Simulation summary

1. shandite Ni₃Sn₂S₂: PET-OMat-S (machine-learned potential) atomic volume 16.6 Å3/atom [expt.: volume 16.25 Å³/atom (diffraction)]